Experiment gives Mg (P63/mmc) at ambient pressure a band gap of 0 eV (a metal, no gap). With r²SCAN, we obtain for hcp Mg [P63/mmc] (at 2 GPa) a calculated band gap of 0.0 eV.
Calculations on Mn3Co6Ga2Sn [P-3m1] with LDA yield a density of electronic states g(E) within roughly 0.4 eV on either side of the Fermi level of 0.625 states/eV per atom and a maximum local spin moment of 2.691 μB.
Calculations on cubic CaSiO3 perovskite [Pm-3m] with GGA-PBE yield a calculated band gap of 3.5 eV.
With WC, we obtain for Zr2WVO8 [Cmmm] an E_form of -2.9 eV/atom.
Calculations on TaNbAsP [Imm2] (-3% biaxial strain in the (001) plane) with LDA yield an average volume per atom of 16 Å^3/atom.
With GFN1-xTB (tight binding), we obtain for α-Ga4GeO8 ((010) biaxial strain, ε = -2%) an E_strain of 5.712 meV/atom and an average in-plane stress (tensile positive) of -4.058 GPa.
With PET-OMAD-S (machine-learned potential), we obtain for Zn4SSeTe2 [P3m1] an E_form of -0.5 eV/atom.
Calculations on Ce3ZrO8 [C2/c] with HSE yield a calculated band gap of 3.6 eV.